First-principles data

Task: estimate the r²SCAN+U result for tetragonal Ti9Li4O20 in I41/a, No. 88.
Answer: cell volume per atom 11.1 A^3/atom

Q: What does r2SCAN meta-GGA give for Ag2MgSnS4 in P-4?
A: The cell volume per atom is 30.6 A^3/atom.

Task: estimate the r2SCAN meta-GGA result for orthorhombic CoMn2Ge in Imm2, No. 44.
Answer: cell volume per atom 13.1 A^3/atom

Q: What does r2SCAN meta-GGA give for hexagonal Ga2Mo2C in P63/mmc, No. 194?
A: The cell volume per atom is 14.4 A^3/atom.

In experiments on SiC (R3m), the volume is 10.33 Å³/atom (diffraction).
Q: What does r2SCAN meta-GGA give for 4H-carborundum?
A: The cell volume per atom is 10.3 A^3/atom.

Task: estimate the r2SCAN meta-GGA result for rhombohedral SrCdC2O6 in R-3, No. 148.
Answer: cell volume per atom 12.9 A^3/atom

Task: estimate the HSE06 hybrid DFT result for monoclinic MnAgAs2O7 in C2, No. 5.
Answer: cell volume per atom 12.6 A^3/atom

Q: What does r2SCAN meta-GGA give for monoclinic Al4FeGd in P21/m, No. 11?
A: The cell volume per atom is 17.6 A^3/atom.

Task: estimate the r2SCAN meta-GGA result for cubic ZnHf3O in Pm-3m, No. 221.
Answer: cell volume per atom 16.6 A^3/atom

Task: estimate the BEEF-vdW result for LaMgNi4 in F-43m.
Answer: cell volume per atom 15.5 A^3/atom

Task: estimate the r2SCAN meta-GGA result for hexagonal Ni2ThH6 in P6/mmm, No. 191.
Answer: cell volume per atom 8.0 A^3/atom

Task: estimate the r²SCAN+U result for CuMn2O6 in Pnnm.
Answer: cell volume per atom 9.3 A^3/atom

In the lab, AgGaTe2 (I-42d) shows a volume of 29.51 Å³/atom (diffraction).
Q: What does HSE06+D3 give for chalcopyrite silver gallium ditelluride?
A: The cell volume per atom is 29.2 A^3/atom.

Task: estimate the r²SCAN+U+rVV10 result for Y2Ga2SnGe2O12 in P-1 (no spin).
Answer: cell volume per atom 13.1 A^3/atom

Q: What does r2SCAN meta-GGA give for Co3Al3Si4 in Im-3m?
A: The cell volume per atom is 13.0 A^3/atom.

In experiments on ClF3 (P21/c), the volume is 16.09 Å³/atom (diffraction).
Task: estimate the r²SCAN+rVV10 result for orthorhombic chlorine trifluoride (ClF3) in Pnma, No. 62.
Answer: cell volume per atom 13.8 A^3/atom

Measurements on CrMn2SbO6 (P21/c) find a volume of 10.63 Å³/atom (300 K, diffraction).
Q: What does r²SCAN+U give for double perovskite CrMn2SbO6?
A: The cell volume per atom is 10.6 A^3/atom.

Experimentally, Cs2SO4 (Pnma) has a volume of 20.00 Å³/atom (diffraction).
Q: What does r2SCAN meta-GGA give for β-cesium sulphate?
A: The cell volume per atom is 20.3 A^3/atom.

Q: What does r2SCAN meta-GGA give for orthorhombic Sn2Ir2Sc in Pmmn, No. 59?
A: The cell volume per atom is 19.3 A^3/atom.

In the lab, V6O13 (Pc) shows a volume of 11.52 Å³/atom (95 K, diffraction).
Task: estimate the HSE06 hybrid DFT result for triclinic hexavanadium tridecaoxide (V6O13) in P-1, No. 2.
Answer: cell volume per atom 11.5 A^3/atom

Experimentally, SnBa3O (Pm-3m) has a volume of 32.34 Å³/atom (diffraction).
Task: estimate the r²SCAN+rVV10 result for antiperovskite SnBa3O in Pm-3m, No. 221.
Answer: cell volume per atom 32.1 A^3/atom

Q: What does r2SCAN meta-GGA give for cubic W3HfN4 in Pm-3m, No. 221?
A: The cell volume per atom is 10.5 A^3/atom.

Task: estimate the r2SCAN meta-GGA result for orthorhombic ZnTi2N in Cmcm, No. 63.
Answer: cell volume per atom 12.6 A^3/atom

Task: estimate the r2SCAN meta-GGA result for zinc blende aluminum monophosphide.
Answer: cell volume per atom 20.6 A^3/atom